DFT results

PET-OMat-S (machine-learned potential) gives cubic Au7Ag (Fm-3m) a Voigt–Reuss–Hill shear modulus of 10.30 GPa, a Young's modulus (Voigt–Reuss–Hill average) of 30.09 GPa, an elastic stiffness c11 of 134.2 GPa, an elastic stiffness c12 of 123.6 GPa, an elastic stiffness c44 of 15.97 GPa and a Poisson's ratio from the Hill-averaged bulk and shear moduli of 0.461.
SevenNet-l3i5 (machine-learned potential) predicts that orthorhombic Ag2HOI (Pnma) has a Voigt–Reuss–Hill shear modulus of 5.26 GPa, a Young's modulus (Voigt–Reuss–Hill average) of 14.17 GPa, a Poisson's ratio from the Hill-averaged bulk and shear moduli of 0.347, a polycrystalline longitudinal elastic wave velocity v_l of 2.127 km/s, a v_t (polycrystal) of 1.029 km/s and a Θ_D (elastic) of 119.3 K.
r²SCAN predicts that tetragonal Sn (I4/mmm) (remark: doubtful) has a Voigt–Reuss–Hill shear modulus of 19.97 GPa, a Young's modulus (Voigt–Reuss–Hill average) of 51.22 GPa, an elastic stiffness c11 of 61.10 GPa, an elastic stiffness c12 of 28.67 GPa, an elastic stiffness c13 of 24.02 GPa and an elastic stiffness c33 of 78.84 GPa. Measurements on Sn (I41/amd) find a shear modulus of 18 GPa. Measurements on Sn (tetragonal (white tin), I41/amd) find a Young's modulus of 53 GPa.
SevenNet-l3i5+D3(BJ) (machine-learned potential) predicts that triclinic Sn2ZrSi3O12 (P1) has a Voigt–Reuss–Hill shear modulus of 24.45 GPa, a Young's modulus (Voigt–Reuss–Hill average) of 58.57 GPa, a Poisson's ratio from the Hill-averaged bulk and shear moduli of 0.198, a polycrystalline longitudinal elastic wave velocity v_l of 4.137 km/s, a v_t (polycrystal) of 2.540 km/s and a Θ_D (elastic) of 340.5 K.
PET-OMat-S (machine-learned potential) gives rock-salt TiN (Fm-3m) a Voigt–Reuss–Hill shear modulus of 153.3 GPa, a Young's modulus (Voigt–Reuss–Hill average) of 388.6 GPa, an elastic stiffness c11 of 531.1 GPa, an elastic stiffness c12 of 151.8 GPa, an elastic stiffness c44 of 133.0 GPa and a Poisson's ratio from the Hill-averaged bulk and shear moduli of 0.267. When it is measured, the shear modulus is 173 GPa (Brillouin scattering), the Young's modulus is 340 GPa, the C11 is 631 GPa (cubic), the C12 is 171 GPa (cubic), the C44 is 170 GPa (cubic) and the Poisson's ratio is 0.22 (ceramic).
PET-MAD-S 1.6 (machine-learned potential) gives trigonal AlGaInSb3 (P3m1) a Voigt–Reuss–Hill shear modulus of 24.00 GPa, a Young's modulus (Voigt–Reuss–Hill average) of 61.44 GPa, an elastic stiffness c11 of 82.23 GPa, an elastic stiffness c12 of 29.92 GPa, an elastic stiffness c13 of 25.75 GPa and an elastic stiffness c33 of 92.19 GPa.
r²SCAN gives zinc blende MgSe a Voigt–Reuss–Hill shear modulus of 18.02 GPa, a Young's modulus (Voigt–Reuss–Hill average) of 48.31 GPa, an energy difference ΔE with respect to the wurtzite phase of 5.11 meV per atom, a Poisson's ratio from the Hill-averaged bulk and shear moduli of 0.341 and a polycrystalline longitudinal elastic wave velocity v_l of 4.770 km/s.
PET-OMat-S (machine-learned potential) gives trigonal VCrAs2 (P-3m1) a Voigt–Reuss–Hill shear modulus of 57.71 GPa, a Young's modulus (Voigt–Reuss–Hill average) of 137.6 GPa, an elastic stiffness c11 of 105.6 GPa, an elastic stiffness c12 of 21.22 GPa, an elastic stiffness c13 of 105.1 GPa and an elastic stiffness c33 of 249.7 GPa.
PET-OMat-S (machine-learned potential) predicts that trigonal CoMgO2 (P3m1) has a Voigt–Reuss–Hill shear modulus of 34.21 GPa, a Young's modulus (Voigt–Reuss–Hill average) of 93.76 GPa, an elastic stiffness c11 of 178.9 GPa, an elastic stiffness c12 of 111.8 GPa, an elastic stiffness c13 of 91.24 GPa and an elastic stiffness c33 of 148.6 GPa.
PET-MAD-S 1.6 (machine-learned potential) gives monoclinic Mo3W2Nb (C2/m) a Voigt–Reuss–Hill shear modulus of 95.68 GPa, a Young's modulus (Voigt–Reuss–Hill average) of 245.7 GPa, a Poisson's ratio from the Hill-averaged bulk and shear moduli of 0.284, a polycrystalline longitudinal elastic wave velocity v_l of 4.971 km/s, a v_t (polycrystal) of 2.731 km/s and a Θ_D (elastic) of 358.6 K.
SevenNet-l3i5 (machine-learned potential) gives tetragonal Pt2NCl (P4_2) a Voigt–Reuss–Hill shear modulus of 12.71 GPa, a Young's modulus (Voigt–Reuss–Hill average) of 35.38 GPa, an elastic stiffness c11 of 84.53 GPa, an elastic stiffness c12 of 44.43 GPa, an elastic stiffness c13 of 33.76 GPa and an elastic stiffness c33 of 95.93 GPa.
PBE predicts that zinc-blende SiGe (F-43m) has a Voigt–Reuss–Hill shear modulus of 55.82 GPa, a Young's modulus (Voigt–Reuss–Hill average) of 133.7 GPa, an elastic stiffness c11 of 130.0 GPa, an elastic stiffness c12 of 45.57 GPa and an elastic stiffness c44 of 67.30 GPa.
MACE-MPA-0+D3(BJ) (machine-learned potential) gives K3TaSb2O9 (P-3m1) a Voigt–Reuss–Hill shear modulus of 111.4 GPa, a Young's modulus (Voigt–Reuss–Hill average) of 270.6 GPa, an elastic stiffness c11 of 302.2 GPa, an elastic stiffness c12 of 79.67 GPa, an elastic stiffness c13 of 93.35 GPa and an elastic stiffness c33 of 285.1 GPa.
MACE-MPA-0 (machine-learned potential) gives cubic MoCs2Cl6 (Fm-3m) a Voigt–Reuss–Hill shear modulus of 3.41 GPa, a Young's modulus (Voigt–Reuss–Hill average) of 8.52 GPa, an elastic stiffness c11 of 10.99 GPa, an elastic stiffness c12 of 2.99 GPa, an elastic stiffness c44 of 3.06 GPa and a Poisson's ratio from the Hill-averaged bulk and shear moduli of 0.249.
PET-OMAD-S (machine-learned potential) gives trigonal Ta5HfC6 (P-3m1) a Voigt–Reuss–Hill shear modulus of 164.6 GPa, a Young's modulus (Voigt–Reuss–Hill average) of 416.1 GPa, an elastic stiffness c11 of 503.0 GPa, an elastic stiffness c12 of 165.4 GPa, an elastic stiffness c13 of 215.0 GPa and an elastic stiffness c33 of 447.8 GPa.
PET-MAD-S 1.6 (machine-learned potential) predicts that tetragonal ZrSiN2 (P4/mmm) has a Voigt–Reuss–Hill shear modulus of 99.09 GPa, a Young's modulus (Voigt–Reuss–Hill average) of 255.0 GPa, an elastic stiffness c11 of 349.6 GPa, an elastic stiffness c12 of 137.2 GPa, an elastic stiffness c13 of 109.1 GPa and an elastic stiffness c33 of 382.0 GPa.
MACE-MPA-0 (machine-learned potential) gives orthorhombic MnCd3Se4 (Pmm2) a Voigt–Reuss–Hill shear modulus of 12.97 GPa, a Young's modulus (Voigt–Reuss–Hill average) of 35.24 GPa, a Γ-point frequency of the computational cell's topmost phonon branch of 199.4 cm^-1, a Poisson's ratio from the Hill-averaged bulk and shear moduli of 0.359, a polycrystalline longitudinal elastic wave velocity v_l of 3.420 km/s and a v_t (polycrystal) of 1.606 km/s.
MACE-MPA-0 (machine-learned potential) gives Sr2ScNbO6 (P4/mmm) a Voigt–Reuss–Hill shear modulus of 89.24 GPa, a Young's modulus (Voigt–Reuss–Hill average) of 222.5 GPa, an elastic stiffness c11 of 260.9 GPa, an elastic stiffness c12 of 101.8 GPa, an elastic stiffness c13 of 74.13 GPa and an elastic stiffness c33 of 295.1 GPa.
LDA predicts that CdI2-type HfSe2 has a Voigt–Reuss–Hill shear modulus of 29.43 GPa, a Young's modulus (Voigt–Reuss–Hill average) of 71.17 GPa, an elastic stiffness c11 of 129.3 GPa, an elastic stiffness c12 of 26.20 GPa, an elastic stiffness c13 of 10.89 GPa and an elastic stiffness c33 of 51.94 GPa.
PET-OMAD-S (machine-learned potential) predicts that rhombohedral ordered In0.4Sc0.6N (R-3m) has a Voigt–Reuss–Hill shear modulus of 122.2 GPa, a Young's modulus (Voigt–Reuss–Hill average) of 302.1 GPa, an elastic stiffness c11 of 375.7 GPa, an elastic stiffness c12 of 108.7 GPa, an elastic stiffness c13 of 95.77 GPa and an elastic stiffness c33 of 363.5 GPa.
SevenNet-l3i5 (machine-learned potential) gives HfZr4O10 (I4/m) a Voigt–Reuss–Hill shear modulus of 95.64 GPa, a Young's modulus (Voigt–Reuss–Hill average) of 252.7 GPa, an elastic stiffness c11 of 431.6 GPa, an elastic stiffness c12 of 158.3 GPa, an elastic stiffness c13 of 115.8 GPa and an elastic stiffness c33 of 473.2 GPa.
PET-OMAD-S (machine-learned potential) gives orthorhombic Pb3S2Se (Cmcm) a Voigt–Reuss–Hill shear modulus of 24.01 GPa, a Young's modulus (Voigt–Reuss–Hill average) of 62.38 GPa, a Γ-point frequency of the computational cell's topmost phonon branch of 183.5 cm^-1, a Poisson's ratio from the Hill-averaged bulk and shear moduli of 0.299, a polycrystalline longitudinal elastic wave velocity v_l of 3.248 km/s and a v_t (polycrystal) of 1.738 km/s.
PET-MAD-S 1.6 (machine-learned potential) predicts that monoclinic GaAuTe2 (C2/m) (remark: doubtful: it relaxed to a cell whose proportions differ from the given one's by over 8%) has a Voigt–Reuss–Hill shear modulus of 15.54 GPa, a Young's modulus (Voigt–Reuss–Hill average) of 41.36 GPa, a Poisson's ratio from the Hill-averaged bulk and shear moduli of 0.331, a polycrystalline longitudinal elastic wave velocity v_l of 2.712 km/s, a v_t (polycrystal) of 1.363 km/s and a Θ_D (elastic) of 153.8 K.
SevenNet-0 (machine-learned potential) gives CoPtNi2 (P2/m) a Voigt–Reuss–Hill shear modulus of 68.37 GPa, a Young's modulus (Voigt–Reuss–Hill average) of 187.3 GPa, a Poisson's ratio from the Hill-averaged bulk and shear moduli of 0.370, a polycrystalline longitudinal elastic wave velocity v_l of 5.128 km/s, a v_t (polycrystal) of 2.331 km/s and a Θ_D (elastic) of 339.4 K.